Computed values

Tl2PaTaO6 (Fm-3m) by r2SCAN → mean Bader basin volume (Tl) 23.2 Å³, mean Bader basin volume (Pa) 15.4 Å³, mean Bader basin volume (Ta) 9.1 Å³, mean Bader basin volume (O) 13.0 Å³
LaInAs (P4/nmm) by r²SCAN+rVV10 → formation energy -1.17 eV/atom
BaMg(CO3)2 (R-3) by r2SCAN → volume 12.2 Å³/atom [experimental value: BaMg(CO3)2 (R32): volume 12.19 Å³/atom (diffraction)]
Y2IrPd (P4/mmm) by r2SCAN → permittivity at 633 nm (ε1) -5.8, permittivity at 633 nm (ε2) 9.6
BaSrAuGe3 (Fmmm) by r2SCAN → electrons per atom (filled shells, Ge 4p) 3.4, band centre from the Fermi level (filled shells, Ge 4p) -2.76 eV
Sc2V4Ga3N3 (C2/c) by r2SCAN → resistivity times mean free path along worst axis 106 ×10⁻¹⁶ Ω m²
B3N3H3F3 (R-3c) by r²SCAN+rVV10 → mean Bader charge (B) 2.37 e, mean Bader charge (N) -1.97 e, mean Bader charge (H) 0.46 e, mean Bader charge (F) -0.86 e
PaBr2Cl (Imm2) by r²SCAN+rVV10 → magnetic moment 0.00 μB/atom
NaHF2 (I4/mcm) by r2SCAN → bulk modulus 45 GPa
CsNaMnCl4 (P21/m) by r²SCAN+U+rVV10 → energy above hull 90 meV/atom, density 2.86 g/cm³
Li2CmMo4PoO16 (P-4) by r2SCAN → largest spin moment within a sphere 6.47 μB
BaHoAgSe2S (Cmcm) by r²SCAN+rVV10 → distance to the next valence band 0.06 eV
AgMnAtO6 (P312) by r2SCAN → states at Fermi level with spin-orbit coupling 0.17 per eV per atom
Ba2Pd6SnB (R-3m) by r2SCAN → formation energy -0.58 eV/atom
Cs3Nb2AsSe11 (Cc) by r²SCAN+rVV10 → electron effective mass 1.90 m_e
La6CoNiAg2 (R-3) by r2SCAN → wavelength (dip in reflectance) 420 nm, reflectance (dip in reflectance) 46 %
Ca2MnRh4Sb3 (P-4m2) by r2SCAN → magnetic moment 0.00 μB/atom
olivine MgNiSiO4 by r²SCAN+U shifted to the HSE06 gap → onset of direct absorption at 1 per μm 5.71 eV, calculated onset above band gap 0.13 eV, onset of direct absorption at 10 per μm 5.77 eV, direct absorption at 589 nm 0.00 per μm, efficiency of an ideal solar cell 0.5 μm thick by direct absorption 0.0 %
Sr2CuF7 (C2/c) by r²SCAN with spin–orbit coupling → r2SCAN gap with the coupling 0.94 eV
K2ZnCoF6 (Fm-3m) by r²SCAN+U → distance to the next valence band of its spin 0.00 eV
Y2Ni3Ru (R-3m) by r2SCAN → states at the Fermi level per eV per atom of its element (Y 4d) 0.42, states at the Fermi level per eV per atom of its element (Ni 3d) 0.70, states at the Fermi level per eV per atom of its element (Ru 4d) 0.92
Ba(NH3)(BH4)2 (Pnma) by r2SCAN → hole mass (along a) 5.8 m_e, hole mass (along b) 7.0 m_e, hole mass (along c) 13 m_e
Mg30ZnNiO32 (P4/mmm) by r²SCAN+U → magnetic moment 0.03 μB/atom
OsCl6 (P-31m) by r²SCAN+rVV10 → magnetisation 0.14 T, spin polarisation at Fermi level 100 %
LaPdSn (Pnma) by r2SCAN → states at the Fermi level 0.80 per eV per atom
Sc5Rh2 (Ibam) by r2SCAN → electrons per atom (filled shells, Sc 3d) 1.8, band centre from the Fermi level (filled shells, Sc 3d) -1.64 eV, electrons per atom (filled shells, Rh 4d) 8.4, band centre from the Fermi level (filled shells, Rh 4d) -2.78 eV
FePaF6 (Immm) by r²SCAN+U → mean Bader basin volume (Fe) 9.7 Å³, mean Bader basin volume (Pa) 18.4 Å³, mean Bader basin volume (F) 17.2 Å³
ZrBr (R-3m) by r²SCAN+rVV10 → interband ε2 (0.5 eV) 9.7, interband ε2 (0.75 eV) 7.7, interband ε2 (1 eV) 5.6, interband ε2 (1.25 eV) 4.9, interband ε2 (1.5 eV) 5.4, interband ε2 (2 eV) 6.3
RbCN5O3 (P21/c) by r2SCAN → electrons per atom (filled shells, O 2p) 4.4, band centre from the valence band top (filled shells, O 2p) -3.96 eV
BaCo2S3 (Cmcm) by r2SCAN → elastic constant (C11) 64.4 GPa, elastic constant (C12) 23.7 GPa, elastic constant (C13) 32.8 GPa, elastic constant (C22) 38.6 GPa, elastic constant (C23) 30.4 GPa, elastic constant (C33) 89.8 GPa
NbMoS4 (Pm) by r²SCAN+rVV10 → gap slope with pressure -30.4 meV/GPa, calculated gap slope with log volume 1.23 eV, calculated least direct gap slope with log volume 0.73 eV, log moment slope with log volume 2.10, hydrostatic bulk modulus 40.5 GPa
Ir2TaAl (P4/mmm) by r2SCAN → permittivity at 633 nm (ε1) 12, permittivity at 633 nm (ε2) 17